Simulation summary

1. LuMoO<sub>4</sub>Cl [P-1, no. 2], (001) face, 13.0 Å thin film: mTASK ionization potential (IP) 8.6 eV
2. Pb2SeTe [P2/m], (110) surface, 11.5 Å film: WC ionization potential (IP) 4.5 eV
3. Pb<sub>4</sub>SnTe<sub>5</sub> [Immm, no. 71], (100) face, 6.8 Å thin film: HSE03 ionization potential (IP) 4.4 eV
4. MgCd2Cl6, sheet: LDA ionization potential (IP) 8.1 eV
5. ordered Cd<sub>0.5</sub>Hg<sub>0.5</sub>S [Pmc2<sub>1</sub>, no. 26], (010) face, 21.5 Å thin film: PBEsol ionization potential (IP) 5.8 eV
6. monoclinic double perovskite Sr<sub>2</sub>ScNbO<sub>6</sub>, (010) face, 11.4 Å thin film: rev-vdW-DF2 ionization potential (IP) 6.0 eV
7. Cs<sub>2</sub>MoOBr<sub>5</sub> [I4mm, no. 107], (100) face, 7.5 Å thin film: HSE06 ionization potential (IP) 6.8 eV
8. Al6P5Sb [C2], (100) surface, 17.7 Å film: r2SCAN ionization potential (IP) 5.5 eV
9. K<sub>2</sub>CdSnS<sub>4</sub> [I-4, no. 82], (100) face, 14.5 Å thin film: r2SCAN ionization potential (IP) 6.0 eV
10. Sc3In2Te6 [C2/m], (110) surface, 11.9 Å film: PBEsol ionization potential (IP) 4.7 eV
11. SnPtO<sub>4</sub> [C2/m, no. 12], atomically thin sheet, 3-layer-thick film: r2SCAN+rVV10 ionization potential (IP) 7.6 eV
12. PbSnS2 [P21/c], sheet, 1 layer: LDA ionization potential (IP) 4.8 eV
13. Si2GeSn [Fmm2], (010) surface, 14.5 Å film, hydrogen-capped: optB86b-vdW ionization potential (IP) 4.4 eV
14. Cd<sub>2</sub>HgSSe<sub>2</sub> [Cmc2<sub>1</sub>, no. 36], (110) face, 12.8 Å thin film: HSE06 ionization potential (IP) 6.3 eV
15. ordered Hg<sub>0.25</sub>Zn<sub>0.75</sub>Te [Cm, no. 8], (010) face, 10.9 Å thin film: PBEsol ionization potential (IP) 5.1 eV
16. GeRhTe<sub>3</sub> [R-3, no. 148], atomically thin sheet, 1 ML: r2SCAN ionization potential (IP) 5.0 eV
17. ordered CdSe<sub>0.6</sub>Te<sub>0.4</sub> [R3m, no. 160], (010) face, 8.8 Å thin film: SOGGA ionization potential (IP) 5.4 eV
18. diantimony triselenide [P2<sub>1</sub>/c, no. 14], atomically thin sheet, 1 ML: HSE06+D3(BJ) ionization potential (IP) 5.6 eV [lab value: Sb2Se3 (orthorhombic, Pbnm setting, Pnma): ionisation energy 5.13 eV ((100) face, XPS valence band edge and secondary electron cut-off)]
19. In5PAs2Sb2 [Imm2], (100) surface, 4.4 Å film: HISS+SOC ionization potential (IP) 5.6 eV
20. AlB<sub>3</sub>As<sub>4</sub> [R3m, no. 160], (11-20) face, 8.7 Å thin film: LDA ionization potential (IP) 5.2 eV
21. Ag2AlF5, (010) film, about 14 Å thick (on the ordered crystal's own axes), with H for the outermost F: PBEsol ionization potential (IP) 5.8 eV
22. Sr<sub>2</sub>VN<sub>3</sub> [C2/c, no. 15], (001) face, 6.1 Å thin film: r2SCAN ionization potential (IP) 3.8 eV
23. calcium orthosilicate [C2/c, no. 15], (010) face, 11.0 Å thin film: HSE06 ionization potential (IP) 7.4 eV
24. AgHg<sub>2</sub>BSe<sub>4</sub> [I-4, no. 82], (100) face, 8.6 Å thin film: HSE06 ionization potential (IP) 5.4 eV
25. PbSbO<sub>2</sub>I [Cmcm, no. 63], (100) face, 11.5 Å thin film: LDA ionization potential (IP) 6.3 eV
26. RbSr2BiO5 [Immm], (100) surface, 6.3 Å film: r2SCAN ionization potential (IP) 4.3 eV
27. Cs2BaCd2O4 [C2/m], (010) surface, 7.9 Å film: HSE06 ionization potential (IP) 4.2 eV
28. Te<sub>2</sub>O<sub>3</sub>F<sub>2</sub> [P-1, no. 2], atomically thin sheet, 2-layer-thick film: optB88-vdW ionization potential (IP) 7.4 eV
29. MgAs<sub>2</sub>, (001) thin film, approx. thickness 8 Å, P instead of the outermost As: HSE06 ionization potential (IP) 4.9 eV
30. In<sub>3</sub>SeF<sub>7</sub> [P3m1, no. 156], atomically thin sheet, 1 ML: rVV10 (remark: doubtful) ionization potential (IP) 7.6 eV
31. BaAgP [P6<sub>3</sub>/mmc, no. 194], (11-20) face, 4.4 Å thin film: r2SCAN+SOC ionization potential (IP) 3.2 eV
32. silver metaborate [I-42d, no. 122], (110) face, 4.9 Å thin film: HSE06 ionization potential (IP) 6.0 eV